We ran PET-OMAD-S+D3(BJ) (machine-learned potential) on Cs2SnCl2I2 (space group No. 139) (biaxially strained by +1.6% in the (100) plane) (remark: without LO-TO splitting) and found that its highest optical phonon frequency at Γ is 119 cm-1.
We ran r²SCAN on Cs3AgTe (space group No. 176) (remark: without LO-TO splitting) and found that its highest optical phonon frequency at Γ is 141 cm-1.
When CsMgSbBr6 (space group No. 149) (at 3 gigapascals) is calculated with BEEF-vdW (remark: without LO-TO splitting), the highest optical phonon frequency at Γ is 260 cm-1.
We ran GGA-PBEsol on Cs2PbCl2At2 (space group No. 139) (at 1.5 gigapascals) (remark: without LO-TO splitting) and found that its highest optical phonon frequency at Γ is 174 cm-1.
When Ca2PI (space group No. 166) is calculated with PET-OMAD-S (machine-learned potential) (remark: without LO-TO splitting), the highest optical phonon frequency at Γ is 252 cm-1.
We ran PET-MAD-S 1.6 (machine-learned potential) on CaGeF6 (space group No. 148) (remark: without LO-TO splitting) and found that its highest optical phonon frequency at Γ is 637 cm-1.
When MgV2O6 (space group C2/m) (at 8 GPa) is calculated with r²SCAN (remark: without LO-TO splitting), the highest optical phonon frequency at Γ is 960 cm-1. In the lab, MgV2O6 (C2/m) at ambient pressure shows a highest zone-centre phonon of 925 cm⁻¹ (powder, Raman).
When pyroxene-type BiGaO3 (ε = +2.4% along [001], all other strain components zero) is calculated with r²SCAN (remark: without LO-TO splitting), the highest optical phonon frequency at Γ is 731 cm-1.
We ran GGA-PBEsol on SrIr2O6 (space group No. 162) (sheared by +1.8% between the [11-20] and [1-100] axes) (remark: without LO-TO splitting) and found that its highest optical phonon frequency at Γ is 635 cm-1.
We ran MACE-MPA-0 (machine-learned potential) on CrFe4Pd (space group No. 216) (remark: without LO-TO splitting) and found that its highest optical phonon frequency at Γ is 291 cm-1.
When LiNbIrTl (space group No. 216) is calculated with GGA-PBEsol (remark: without LO-TO splitting), the highest optical phonon frequency at Γ is 386 cm-1.
We ran GGA-PBEsol on awaruite (Ni3Fe) (biaxially strained by -1.2% in the (001) plane) (remark: without LO-TO splitting) and found that its highest optical phonon frequency at Γ is 298 cm-1.
When SrMgAgZn (space group No. 160) is calculated with GGA-PBEsol (remark: without LO-TO splitting), the highest optical phonon frequency at Γ is 271 cm-1.
When Cs4AuAgAs2 (space group No. 12) is calculated with r²SCAN+D3(BJ)-ATM (remark: without LO-TO splitting), the highest optical phonon frequency at Γ is 213 cm-1.
When BaMnGe (space group No. 129) (at 4 gigapascals) is calculated with GGA-PBEsol (remark: without LO-TO splitting), the highest optical phonon frequency at Γ is 276 cm-1.
When In4GeSb2Se (space group No. 121) (in the In4GeSb2Te lattice) is calculated with GGA-PBEsol (remark: without LO-TO splitting), the highest optical phonon frequency at Γ is 204 cm-1.
We ran GGA-PBEsol on Mn5Fe (space group No. 189) (sheared by +2.25% between the [11-20] and [1-100] axes) (remark: without LO-TO splitting) and found that its highest optical phonon frequency at Γ is 300 cm-1.
When inverse spinel iron(II,III) oxide (at 10 gigapascals) is calculated with GGA-PBEsol (remark: doubtful: the run may have ended in a false, metastable or unconverged electronic or spin state; without LO-TO splitting), the highest optical phonon frequency at Γ is 662 cm-1. Measurements on Fe3O4 (cubic spinel (above Verwey transition), Fd-3m) at ambient pressure find a highest zone-centre phonon of 670 cm⁻¹ (single crystal, 150 K, polarized Raman scattering).
We ran HSE06+D3 on Hf2PtS6 (space group P-3m1) (-2% uniaxial strain along [11-20]) (remark: without LO-TO splitting) and found that its highest optical phonon frequency at Γ is 354 cm-1.
When HfTaC2 (space group No. 123) is calculated with GGA-PBEsol (remark: without LO-TO splitting), the highest optical phonon frequency at Γ is 638 cm-1.
We ran r²SCAN on Cu2AlGaS4 (space group No. 82) (remark: without LO-TO splitting) and found that its highest optical phonon frequency at Γ is 437 cm-1.
When LiTaN2 (space group No. 122) is calculated with r²SCAN (remark: without LO-TO splitting), the highest optical phonon frequency at Γ is 933 cm-1.
When L10 FePt (space group P4/mmm) (at 3 GPa) is calculated with r²SCAN (remark: without LO-TO splitting), the highest optical phonon frequency at Γ is 247 cm-1.
When Cu2Co2PtNi (space group No. 123) is calculated with EAM (force field) (remark: without LO-TO splitting), the highest optical phonon frequency at Γ is 287 cm-1.